Calculated properties

Crystal, Symmetry, experimental value, Theory, Remark, Result
Ti2NbIn, P4/mmm, -, r2SCAN, -, "maximum magnetic moment on an individual atom 0.54 Bohr magnetons; magnetization 0.00 T; absolute spin polarisation at the Fermi level 0.0 %; lowest energy among non-FM spin configurations, referenced to FM -18.1 meV per magnetic atom"
LiNbO3-type FeInO3, -, -, r2SCAN+U, -, "maximum magnetic moment on an individual atom 3.93 Bohr magnetons; magnetization 0.00 T; lowest energy among non-FM spin configurations, referenced to FM -162 meV per magnetic atom"
rutile-type RhO2, -, -, r2SCAN, the magnetic order is undecided, "maximum magnetic moment on an individual atom 0.32 Bohr magnetons; magnetization 0.26 T; absolute spin polarisation at the Fermi level 21 %; lowest energy among non-FM spin configurations, referenced to FM 0.0 meV per magnetic atom"
Ag2MnCl4, Cmmm, -, HSE06+D3, -, "maximum magnetic moment on an individual atom 4.51 Bohr magnetons; magnetization 0.00 T; lowest energy among non-FM spin configurations, referenced to FM -1 meV per magnetic atom"
CrSBr, P42/mmc, "CrSBr (orthorhombic FeOCl-type, Pmmn): ordered moment = 3.09 μB (for Cr, 1.8 K, neutron powder diffraction); CrSBr (orthorhombic layered van der Waals, Pmmn): saturation moment per atom = 0.9167 μB (single crystal, in a saturating field, magnetization)", r2SCAN, -, "maximum magnetic moment on an individual atom 2.82 Bohr magnetons; magnetization 0.54 T; lowest energy among non-FM spin configurations, referenced to FM 2 meV per magnetic atom"
TcSb2, Pnnm, -, r2SCAN, -, "maximum magnetic moment on an individual atom 0.79 Bohr magnetons; magnetization 0.17 T; absolute spin polarisation at the Fermi level 65 %; lowest energy among non-FM spin configurations, referenced to FM 43 meV per magnetic atom"
SrCrO3, P4/mmm, "SrCrO3 (tetragonal perovskite, P4/mmm): ordered moment = 0.8 μB (for Cr, minority tetragonal phase)", r2SCAN+rVV10, -, "maximum magnetic moment on an individual atom 1.54 Bohr magnetons; magnetization 0.00 T; lowest energy among non-FM spin configurations, referenced to FM -85 meV per magnetic atom"
rock-salt MnO, -, "ordered moment = 5 μB (for Mn, neutron diffraction)", r2SCAN+U, -, "maximum magnetic moment on an individual atom 4.25 Bohr magnetons; magnetization 0.00 T; lowest energy among non-FM spin configurations, referenced to FM -71 meV per magnetic atom"
UScB4, P6/mmm, -, r2SCAN, -, "maximum magnetic moment on an individual atom 1.04 Bohr magnetons; magnetization 0.23 T; absolute spin polarisation at the Fermi level 32 %; lowest energy among non-FM spin configurations, referenced to FM 4 meV per magnetic atom"
Tl2FeBrF4, P4/mmm, -, r2SCAN, -, "maximum magnetic moment on an individual atom 3.95 Bohr magnetons; magnetization 0.00 T; lowest energy among non-FM spin configurations, referenced to FM -151 meV per magnetic atom"
HfTa10O25, P-4m2, -, r2SCAN, the magnetic order is undecided, "maximum magnetic moment on an individual atom 0.07 Bohr magnetons; magnetization 0.01 T; absolute spin polarisation at the Fermi level 17 %; lowest energy among non-FM spin configurations, referenced to FM 0.0 meV per magnetic atom"
Zr3Ir, I-42m, -, r2SCAN+rVV10, the magnetic order is undecided, "maximum magnetic moment on an individual atom 0.12 Bohr magnetons; magnetization 0.03 T; absolute spin polarisation at the Fermi level 9 %; lowest energy among non-FM spin configurations, referenced to FM 4 meV per magnetic atom"
BaIrF, R-3m, -, r2SCAN+rVV10, the magnetic order is undecided, "maximum magnetic moment on an individual atom 0.39 Bohr magnetons; magnetization 0.07 T; absolute spin polarisation at the Fermi level 35 %; lowest energy among non-FM spin configurations, referenced to FM -4 meV per magnetic atom"
L12 TiCo3, Pm-3m, -, r2SCAN, -, maximum magnetic moment on an individual atom 1.33 Bohr magnetons; magnetization 0.71 T; absolute spin polarisation at the Fermi level 93 %
La2H3, R-3m, -, r2SCAN+rVV10, -, "maximum magnetic moment on an individual atom 0.19 Bohr magnetons; magnetization 0.00 T; absolute spin polarisation at the Fermi level 0.0 %; lowest energy among non-FM spin configurations, referenced to FM -15.3 meV per magnetic atom"
barringerite (Fe2P), -, "ordered moment = 0.92 μB (single crystal, for Fe, 77 K, polarized neutron diffraction at liquid-nitrogen temperature), saturation moment per atom = 0.98 μB (single crystal, 4.2 K, magnetization along the principal axes)", PBE, -, "maximum magnetic moment on an individual atom 2.18 Bohr magnetons; magnetization 1.03 T; absolute spin polarisation at the Fermi level 67 %; lowest energy among non-FM spin configurations, referenced to FM 13 meV per magnetic atom"